DFT results

Calculations on rhombohedral chromium tribromide with revPBE+D3 (remark: D3 may have made this false; without LO-TO splitting) yield a maximum zone-center phonon frequency (no LO-TO splitting) of 296 cm-1. In the lab, it shows a highest zone-centre phonon of 278 cm⁻¹ (rhombohedral BiI3 type, single crystal, Raman spectroscopy).
Calculations on B2 cesium auride with BEEF-vdW yield a calculated E$_{g}$ (direct) of 2.04 eV.
Calculations on Pb5S2I6 in C2/m with revPBE+D3 yield a calculated E$_{g}$ (direct) of 1.80 eV. As measured, Pb5S2I6 (C2/m) has an optical gap of 2.0 eV (single crystal, 298 K, approximate value, reflectance).
With HSE06+D3, we obtain for BaLa$_{2}$ZnO$_{5}$ in I4/mcm, tetragonal a cell length a of 6.811 Å and a lattice parameter c of 11.460 Å. As measured, it has a = 6.909, c = 11.591 Å (diffraction).